{"formula": "PbIr", "sg": "Cmcm", "observed": "PbIr (P63/mmc): volume 19.21 Å³/atom (diffraction)", "xc": "r²SCAN", "cell volume per atom [A^3/atom]": 21.1}
{"formula": "Kr", "sg": "P63/mmc", "case": "+2% uniaxial strain along [1-100], other dimensions held", "observed": "unstrained Kr (solid, Fm-3m): electron mass 0.5 m_e (from Wannier series of methyl iodide impurity, impurity absorption spectra)", "xc": "rVV10", "electron effective mass [mₑ]": 0.43}
{"formula": "ordered Sn0.4Si0.2Ge0.4", "sg": "R3m", "xc": "PET-OMAD-S (machine-learned potential)", "ΔE_f [eV per atom]": 0.10}
{"formula": "Fe17Sc2", "sg": "R-3m", "xc": "HSE", "remark": "doubtful: it includes the strain energy of another functional's geometry", "ΔE_f [eV per atom]": 0.17}
{"formula": "HgFeLa2O6", "sg": "R-3", "xc": "PBEsol+DMFT", "largest screened d-shell local moment in the paramagnetic phase [μ_B]": 3.869, "largest instantaneous d-shell magnetic moment [μ_B]": 4.014}
{"formula": "CH7P7O4", "sg": "Pc", "xc": "rVV10", "cell volume per atom [A^3/atom]": 14.7}
{"formula": "La2TaNbO8", "sg": "C2", "case": "+1.6% biaxial strain in the (100) plane", "xc": "SCAN", "electron effective mass [mₑ]": 2.47}
{"formula": "Pb2CsF5", "sg": "I4/mmm", "xc": "r²SCAN+rVV10", "cell volume per atom [A^3/atom]": 18.6}
{"formula": "In2PdMg5", "sg": "I4/mmm", "case": "-0.5% biaxial strain in the (001) plane", "xc": "mBEEF", "total energy per atom referenced to zero strain [meV per atom]": 0.360, "mean in-plane stress (negative in compression) [GPa]": -0.506}
{"formula": "ordered Mg0.5Zn0.5CuO2", "sg": "Pmm2", "xc": "rev-vdW-DF2", "cell volume per atom [A^3/atom]": 11.0}
{"formula": "MnFeZn4", "sg": "Immm", "xc": "vdW-DF-cx", "N(E) within ~0.2 eV of E_F [states/eV per atom]": 0.568, "spin polarization around the Fermi energy [%]": -44.10, "maximum local spin moment [μ_B]": 3.180}
{"formula": "NbAlSc2O7", "sg": "C2/m", "case": "C2/m order with 100% unlike pairs", "xc": "SevenNet-l3i5 (machine-learned potential)", "cell volume per atom [A^3/atom]": 13.6}
{"formula": "Sr2IrPt", "sg": "R3m", "case": "on the lattice of Sr2IrNi", "xc": "optB86b-vdW", "N(E) within ~0.2 eV of E_F [states/eV per atom]": 1.032, "mean Fermi velocity ⟨v_F⟩ [10⁵ m/s]": 3.232}
{"formula": "Co2Al3Ru", "sg": "P3m1", "xc": "GGA-PBEsol", "net magnetic moment μ [μB per atom]": 0.51}
{"formula": "Au6Ga", "sg": "R-3", "xc": "HISS", "computed bandgap energy [eV]": 0.00}
{"formula": "Ga2Zn2YCa", "sg": "P-3m1", "xc": "SevenNet-l3i5 (machine-learned potential)", "C44 [GPa]": 21.82, "isotropic Poisson ratio (VRH)": 0.304, "speed of sound (longitudinal, polycrystalline) [km s⁻¹]": 4.073, "transverse acoustic velocity v_T in polycrystalline form [km s⁻¹]": 2.163, "Debye characteristic temperature from elastic data [K]": 259.8}
{"formula": "C11b AlCr2", "sg": "I4/mmm", "case": "at 6 GPa", "xc": "r²SCAN", "N(E) within ~0.2 eV of E_F [states/eV per atom]": 0.773, "mean Fermi velocity ⟨v_F⟩ [10⁵ m/s]": 3.040}
{"formula": "RhNiTi4", "sg": "P4/mmm", "case": "-2% biaxial strain in the (001) plane", "xc": "r²SCAN", "strain along the (001) plane normal [%]": 2.488}
{"formula": "Bi2Si2O7", "sg": "C2/m", "case": "+0.5% biaxial strain in the (001) plane", "xc": "GGA-PBEsol", "harmonic average of the effective mass of holes over crystal directions [mₑ]": 0.892, "total energy per atom referenced to zero strain [meV per atom]": 0.248, "mean in-plane stress (negative in compression) [GPa]": 0.746}
{"formula": "In3LuSr2O8", "sg": "R-3m", "xc": "GGA-PBEsol", "C13 [GPa]": 88.19, "C33 [GPa]": 194.6, "C44 [GPa]": 26.53, "isotropic Poisson ratio (VRH)": 0.384, "speed of sound (longitudinal, polycrystalline) [km s⁻¹]": 5.078, "transverse acoustic velocity v_T in polycrystalline form [km s⁻¹]": 2.204}
{"formula": "Ru6CoAu", "sg": "Pm-3", "xc": "GGA-PBEsol", "reflectance (589 nm) [%]": 71.30, "index of refraction at 589 nm": 2.451, "index of refraction at 193 nm": 0.897, "extinction coefficient k at 193 nm": 2.117}
{"formula": "In4C2SSe", "sg": "I-4", "xc": "GGA-PBEsol", "electron effective mass [mₑ]": 0.05}
{"formula": "F", "sg": "I4/m", "xc": "B1WC", "computed bandgap energy [eV]": 5.88}
{"formula": "Mn2Pd3Al", "sg": "P4mm", "case": "no spin", "xc": "GGA-PBEsol", "remark": "doubtful", "E − E_FM (FM-initialized reference) [meV per Mn atom]": 575.9}
{"formula": "MgCaPH", "sg": "R-3m", "case": "+2% biaxial strain in the (0001) plane", "xc": "HLE17", "harmonic average of the effective mass of holes over crystal directions [mₑ]": 0.678}
{"formula": "PbMgKCs", "sg": "Ama2", "xc": "HSE", "computed bandgap energy [eV]": 0.19}
{"formula": "TiCaF5", "sg": "Immm", "xc": "r²SCAN", "remark": "not the ground state; doubtful", "electron effective mass [mₑ]": 4.39}
{"formula": "NbS", "sg": "P-6m2", "observed": "volume 15.55 Å³/atom (diffraction)", "xc": "MACE-MPA-0 (machine-learned potential)", "cell volume per atom [A^3/atom]": 15.5}
{"formula": "4H-ZnS", "sg": "P6_3mc", "observed": "volume 19.81 Å³/atom (4-layer polytype, diffraction)", "xc": "GGA-PBEsol", "cell volume per atom [A^3/atom]": 19.2}
{"formula": "Pt6Ni2Co3Rh", "sg": "I4/mmm", "xc": "LDA", "net magnetic moment μ [μB per atom]": 0.69}
{"formula": "Hf4ZrN4", "sg": "I4/m", "case": "-1.5% biaxial strain in the (001) plane, other dimensions held", "xc": "r²SCAN+SOC", "remark": "doubtful: the average over energy may be far from the value at the Fermi level itself, and can even change the other way", "N(E) within ~0.2 eV of E_F [states/eV per atom]": 0.425}
{"formula": "Ru4ReV5", "sg": "P4/mmm", "xc": "r²SCAN", "N(E) within ~0.2 eV of E_F [states/eV per atom]": 1.340, "isotropic shear modulus μ (Hill approximation) [GPa]": 106.3, "modulus of elasticity (Hill average) [GPa]": 282.6, "C11 [GPa]": 408.9, "C12 [GPa]": 213.3, "C13 [GPa]": 208.7}